First-principles data

- Ba2SrAl2AsP3 in Cm: HSE06 calculated band gap E<sub>g</sub> 0.8 eV
- ScAl<sub>4</sub>N<sub>5</sub> in #119, under uniaxial strain of -2.25% in the [100] direction, other dimensions fixed: r²SCAN+rVV10 calculated lowest direct band-gap energy E<sub>dir</sub> 2.950 eV [lab value: Sc0.20Al0.80N (wurtzite, P63mc): band gap 5.4 eV (film, optical absorption)]
- LiAlS<sub>2</sub> in #156: r2SCAN heat of formation -1.4 eV per atom
- TaNb<sub>2</sub>Ru in #216: LDA heat of formation -0.2 eV per atom
- SrPb<sub>5</sub>Se<sub>6</sub> in #12, at a pressure of 1.5 GPa: M08-SO calculated band gap E<sub>g</sub> 3.1 eV
- Rb<sub>2</sub>ZnF<sub>6</sub> in #225: r2SCAN heat of formation -2.2 eV per atom
- Zr<sub>4</sub>NiRu in #97: HSE06 heat of formation -0.4 eV per atom
- B3 BeSe, -0.5% (001) biaxial strain: LDA (remark: without LO-TO splitting) top zone-centre optical mode 526 cm-1 [lab value: BeSe (F-43m): highest zone-centre phonon 501 cm⁻¹ (film, Raman scattering)]
- VRuSi in I4mm: optB88-vdW heat of formation -0.4 eV per atom
- In<sub>5</sub>N<sub>2</sub>P<sub>2</sub>As in #160, +2.4% equibiaxial strain in (0001), other strain components zero: r2SCAN mean density of states in a window of roughly ±0.2 eV centred on E<sub>F</sub> 0.073 states/eV per atom, energy relative to the unstrained structure 13.20 meV per atom, mean biaxial stress (tension positive) 3.798 GPa
- Cu<sub>2</sub>SnS<sub>2</sub>Se in #36: PET-OMat-S (machine-learned potential) volume 22 Å³/atom
- Heusler MnCo<sub>2</sub>Sn, under uniaxial strain of +3% in the [110] direction, other dimensions fixed: SevenNet-l3i5 (machine-learned potential) (remark: without LO-TO splitting) top zone-centre optical mode 204 cm-1
- Ti<sub>2</sub>TaAl<sub>3</sub> in #65: PBEsol+DMFT largest local d moment surviving at long times in the paramagnet 0.202 μB, max. instantaneous d moment 1.633 μB, ratio of the quasiparticle effective mass to the band mass 1.165
- W<sub>2</sub>S<sub>3</sub>Se in #156: RPA@r²SCAN (remark: doubtful: it includes the strain energy of another functional's geometry) heat of formation -0.9 eV per atom
- AlBN<sub>2</sub> in #8, +0.5% (010) biaxial strain: rev-vdW-DF2 volume 9 Å³/atom
- Pb<sub>2</sub>SiGe<sub>3</sub> in #156: r²SCAN+rVV10 volume 28 Å³/atom